Simulation summary

Measurements on LaLuO3 (Pnma) find an optical gap of 5.6 eV (at an unstated temperature, on a single crystal). Calculations on LaLuO3 (space group P3m1) (+0.75% biaxial strain in the (0001) plane) with HSE06@PBE yield a calculated E_g^dir of 6.410 eV.